DFT results

Experiment gives unstrained CrSi2 (P6422) a highest zone-centre phonon of 456 cm⁻¹ (single crystal, 295 K, circularly polarised Raman). With DFT-PBE, we obtain for CrSi2 (space group #181) (uniaxially strained by +2.4% along [0001], zero transverse strain) (remark: without LO-TO splitting) a highest zone-center phonon frequency of 444 cm-1.
With DFT (LDA), we obtain for ScCuF2Cl2 (space group #99) (remark: doubtful: it includes the strain energy of another functional's geometry) a formation energy of -2.36 eV/atom.